Computed values

We ran r²SCAN on cubic Mo3Co2C (P4_132, no. 213) and found that its V/N is 12.4 Å3/atom. We ran r2SCAN+U on triclinic RbCoO2 (P-1, no. 2) and found that its V/N is 17.1 Å3/atom. When orthorhombic TiCrSi2 (Pnma, no. 62) is calculated with r²SCAN, the V/N is 13.3 Å3/atom. When monoclinic CuAu5Se3 (C2/m, no. 12) is calculated with r2SCAN+rVV10, the V/N is 21.2 Å3/atom. We ran r²SCAN on orthorhombic Ba2Mg3O5 (Pmmn, no. 59) and found that its V/N is 14.0 Å3/atom. When Ag2HgMoS4 (I-42m) is calculated with r²SCAN, the V/N is 24.2 Å3/atom. When tetragonal Sr2CuNiCoFeN4 (I4/mmm, no. 139) is calculated with r²SCAN, the V/N is 13.9 Å3/atom. When Sr3AuPO2 (Cmme) is calculated with r²SCAN, the V/N is 21.7 Å3/atom. We ran r²SCAN on tetragonal AgZn3O4 (P4_2/mnm, no. 136) and found that its V/N is 12.5 Å3/atom. We ran GGA-PBEsol on rhombohedral CoV2N3 (R-3m, no. 166) and found that its V/N is 8.1 Å3/atom. We ran r²SCAN on cubic Sc6Ni12Cu6Ga14Ge (Pm-3, no. 200) and found that its V/N is 13.7 Å3/atom. We ran r²SCAN on orthorhombic Sr2B (Cmcm, no. 63) and found that its V/N is 39.6 Å3/atom. When AgC2Sb (P21/m) is calculated with r2SCAN+rVV10, the V/N is 22.9 Å3/atom. When monoclinic LaYIrO5 (C2/m, no. 12) is calculated with r²SCAN, the V/N is 14.1 Å3/atom. We ran r²SCAN on monoclinic Ca3Hf2Ge (P2_1/m, no. 11) and found that its V/N is 30.2 Å3/atom. We ran r2SCAN+rVV10 on monoclinic Y2FeS5 (P2_1, no. 4) and found that its V/N is 19.2 Å3/atom. When PdZrF8 (P-1) is calculated with r2SCAN+rVV10, the V/N is 13.0 Å3/atom. We ran r2SCAN+rVV10 on monoclinic GaC3N5 (P2/m, no. 10) and found that its V/N is 13.6 Å3/atom. We ran r2SCAN+rVV10 on rhombohedral Ni2Ir2S5 (R-3m, no. 166) and found that its V/N is 16.1 Å3/atom. When tetragonal MgFe2Ni3Sb3 (I-4m2, no. 119) is calculated with r²SCAN, the V/N is 17.1 Å3/atom. We ran r²SCAN on InMo3N5 (Cmcm) and found that its V/N is 10.6 Å3/atom. When chalcopyrite MgSiN2 (I-42d, no. 122) is calculated with HSE06, the V/N is 10.5 Å3/atom. When La2ZrO5 (P21/m) is calculated with r²SCAN, the V/N is 15.7 Å3/atom. We ran r2SCAN+rVV10 on trigonal Zn2BeTe3 (P3_1, no. 144) and found that its V/N is 26.2 Å3/atom. When monoclinic Li2Cu3O4 (C2/m, no. 12) is calculated with r2SCAN+U, the V/N is 9.5 Å3/atom. When trigonal Bi2PtO6 (P312, no. 149) is calculated with r2SCAN+rVV10, the V/N is 13.8 Å3/atom. When monoclinic FeTa3N6 (Cm, no. 8) is calculated with r²SCAN, the V/N is 12.3 Å3/atom. When orthorhombic SrCo2GeO6 (Cmcm, no. 63) (no spin) is calculated with r2SCAN+U, the V/N is 12.2 Å3/atom. We ran r²SCAN on orthorhombic KSrTiRuO6 (Pmmm, no. 47) and found that its V/N is 11.9 Å3/atom. When triclinic ZnFeF5 (P-1, no. 2) is calculated with r2SCAN+U, the V/N is 12.5 Å3/atom. When Be2(BO3)F (C2/c) is measured, the volume is 10.13 Å³/atom (diffraction). We ran r²SCAN on rhombohedral Be2(BO3)F (R32, no. 155) and found that its V/N is 10.1 Å3/atom. We ran r2SCAN+U on trigonal Fe8Ti3O18 (P3, no. 143) and found that its V/N is 10.5 Å3/atom.